{"compound": "HfZr2PtS8", "space_group": "#12", "method": "GGA-PBEsol", "ρ [g/cm3]": 5.278, "avg. NN distance r_NN [angstrom]": 2.468, "a-axis length [angstrom]": 11.95, "b-axis lattice constant [angstrom]": 7.277, "cell parameter along the c axis [angstrom]": 7.009, "angle between the a and c axes of the conventional cell [degrees]": 123.0}
{"compound": "AuSi", "space_group": "#71", "method": "HSE06 hybrid DFT", "electronic DOS in a window of about ±0.2 eV centered on the Fermi energy [states/eV per atom]": 0.199, "mean Fermi speed [10⁵ m/s]": 7.521}
{"compound": "CsAg2I3", "space_group": "#71", "method": "GGA-PBEsol", "enthalpy of formation [eV atom⁻¹]": -0.80}
{"compound": "TiPt2S3Se3", "space_group": "#8", "method": "r2SCAN+D3(BJ)", "remark": "without LO-TO splitting", "ω_max(Γ) [cm^-1]": 398}
{"compound": "HfTaNbC3", "space_group": "#156", "system": "+2.4% biaxial strain parallel to (11-20)", "method": "PET-MAD-S 1.6 (machine-learned potential)", "energy difference ΔE with respect to the unstrained lattice [meV atom⁻¹]": 20.02, "mean in-plane stress (negative in compression) [GPa]": 11.31}
{"compound": "LaInF6", "space_group": "#225", "method": "HSE06 hybrid DFT", "calculated E_g (direct) [eV]": 8.361, "hole effective mass m_h* harmonically averaged over directions [m₀]": 1.172, "G_H [GPa]": 26.64, "E_VRH [GPa]": 71.45, "C11 [GPa]": 188.1, "C12 [GPa]": 18.17}
{"compound": "MnFe2Al", "space_group": "#225", "system": "constrained to the MnFe2Ga lattice", "method": "GGA-PBEsol", "electronic DOS in a window of about ±0.2 eV centered on the Fermi energy [states/eV per atom]": 0.501, "mean Fermi speed [10⁵ m/s]": 1.137, "DOS spin polarization near E_F [%]": 79.00, "maximum site-projected spin moment [μ_B]": 2.213}
{"compound": "ordered Ga0.75Al0.25N", "space_group": "#160", "system": "+0.8% uniaxial strain parallel to [11-20]", "method": "GGA-PBEsol", "energy difference ΔE with respect to the unstrained lattice [meV atom⁻¹]": 0.627, "applied uniaxial stress (σ > 0 for tension) [GPa]": 2.244}
{"compound": "Ag3Zn", "space_group": "#139", "method": "HSE06 hybrid DFT", "mean atomic volume [Å^3/atom]": 16.9}
{"compound": "Mg2V2O7", "space_group": "C2/m", "method": "GGA-PBEsol", "G_H [GPa]": 43.55, "E_VRH [GPa]": 115.6, "max. Γ phonon freq. (computed cell) [cm^-1]": 913.1, "Poisson's ratio (Voigt–Reuss–Hill average)": 0.327, "polycrystalline longitudinal sound velocity [km/s]": 7.184, "shear sound speed (polycrystalline) [km/s]": 3.639}
{"compound": "BaSr2CaSe4", "space_group": "#10", "system": "[100] axis strained by -3%, remaining dimensions unchanged", "method": "mBEEF", "energy difference ΔE with respect to the unstrained lattice [meV atom⁻¹]": 7.789, "applied uniaxial stress (σ > 0 for tension) [GPa]": -2.549}
{"compound": "MgVO3", "space_group": "Cmcm", "system": "-1% uniaxial strain along [001]", "measured": "unstrained MgVO3 (Cmmm): volume 13.88 Å³/atom (diffraction)", "method": "HISS", "mean atomic volume [Å^3/atom]": 13.6}